[r²SCAN] Ta₁₀Nb₂Ru₃ (space group Cm): average volume per atom = 16.9 Å^3/atom
[mBEEF] Sc4SeS3 (space group Pm-3m), Hf substituting for Sc (next to 6 S), 1 in 16 (remark: doubtful): substitution energy E_sub = 1.71 eV
[SCAN+rVV10] AgZnGaTe₃ (space group Cm): computed widest band gap in the vicinity of the Fermi level = 0.245 eV, computed HOMO-LUMO energy gap ΔEHL = 0.245 eV
[MACE-MPA-0 (machine-learned potential)] CaLa₂ZrO₆ (space group P2₁/c), (010) surface plane, film thickness 6.0 Å: surface energy σ = 0.88 J m⁻²
[HSEsol] LaNbO4 (space group Cmc21), (010) surface, 14.6 Å film: computed E_gap = 4.42 eV [experiment: bulk LaNbO4 (monoclinic fergusonite, C2/c): band gap 4.35 eV (powder, UV-vis diffuse reflectance)]
[GGA-PBEsol] Cs₃TeO₃F₃ (space group R3), sulfur substitutional on oxygen, 1 out of 9: substitution energy E_sub = 1.92 eV
[r²SCAN+D3(BJ)] SnZrNb₂S₈ (space group P2/m), neutral tin antisite on the niobium site (site 2 of 2), 24-atom simulation cell, with respect to the elemental phases: ΔEf = 2.01 eV
[vdW-DF] La₃NOS₂ (space group C2/m), (100) surface plane, film thickness 7.8 Å: ionization potential = 3.72 eV
[GGA-PBEsol] Mn₅Fe₃Co₄Si₄ (space group P-43m) (remark: doubtful): net spin moment = 0.94 μB/atom
[r²SCAN+SOC] Y₂Zn₄GaAl₃ (space group P-4m2), tin substitutional on gallium, 1 out of 4 (remark: doubtful: it includes the strain energy of another functional's geometry): substitution energy E_sub = 0.53 eV
[BEEF-vdW] BaZnP (space group C2/m), (010) surface plane, film thickness 12.5 Å (remark: doubtful: it includes the strain energy of another functional's geometry): surface energy σ = 0.65 J m⁻²
[GGA-PBEsol] Hf₃Ru₂Pd, thin (101)-oriented layer, ~12 Å slab cut parallel to {310} of the cubic parent structure, with Fe occupying the outermost Ru sites: density of states N(E) averaged over approximately EF ± 0.2 eV = 0.716 states/eV per atom, DOS spin polarization near EF = 1.54 %, largest local magnetic moment (spin contribution) = 0.504 μ_B
[r²SCAN] TiPt₉Pd₂ (space group P4/mmm), neutral platinum vacancy defect (site 1 of 4), calculated in a cell of 24 atoms: average outward breathing displacement of the defect's nearest neighbours = -0.043 Å, displacement d_max of the most displaced host atom = 0.066 Å
[r²SCAN] CaNiSi₂ (space group Cmcm): length of lattice vector a = 4.083 Å, b lattice parameter = 16.73 Å, length of lattice vector c = 3.905 Å, crystallographic density Dx = 3.859 g cm⁻³, mean nearest-neighbour distance = 2.479 Å, separation of the closest pair of atoms = 2.287 Å
[OFR2] HfCuSn (space group I4/mmm), bismuth substitutional on tin, 1 out of 10: density of states N(E) averaged over approximately EF ± 0.4 eV = 0.347 states/eV per atom
[GGA-PBEsol] Mn₂CoNi₃Au₂N (space group Fmm2): heat of formation = -0.06 eV atom⁻¹
[HSE] Sr₂MgS₃ (space group P-3m1), (10-10) surface plane, film thickness 14.0 Å: mean nearest-neighbour distance = 2.689 Å, z_max − z_min of the slab's atomic positions = 12.72 Å, separation of the closest pair of atoms = 2.416 Å
[r²SCAN] Mn₂Ga (space group Fmmm) (remark: doubtful: the average over energy may be far from the value at the Fermi level itself, and can even change the other way): density of states N(E) averaged over approximately EF ± 0.4 eV = 0.596 states/eV per atom
[HSE] spinel titanium disulphide, calcium substitutional on titanium, 1 out of 16: computed widest band gap in the vicinity of the Fermi level = 0.488 eV, computed HOMO-LUMO energy gap ΔEHL = 0.000 eV [experiment: undoped TiS2 (CdI2 type, P-3m1): band gap 0.3 eV (single crystal)]
[GGA-PBEsol] SrScHfPt₂, thin (100)-oriented layer, ~9 Å thick: length of lattice vector a = 4.545 Å, b lattice parameter = 11.02 Å, mean nearest-neighbour distance = 2.726 Å, distance between the outermost atomic planes = 6.871 Å
[r²SCAN] Pd₄Au₅, thin (001)-oriented layer, ~12 Å slab cut parallel to {100} of the cubic parent structure, with Ag occupying the outermost Au sites: work function φ = 4.81 eV
[LDA] Zr₃Ir₂RhAl₃ (space group P31m): density of states N(E) averaged over approximately EF ± 0.4 eV = 0.587 states/eV per atom
[GW (G0W0 from r²SCAN)] Mo₂STe₃ (space group P3m1): computed widest band gap in the vicinity of the Fermi level = 0.622 eV, computed HOMO-LUMO energy gap ΔEHL = 0.622 eV
[r²SCAN] Zr₂Nb₂Pd (space group I4/mmm), neutral zirconium vacancy defect, calculated in a cell of 25 atoms: density of states N(E) averaged over approximately EF ± 0.4 eV = 0.901 states/eV per atom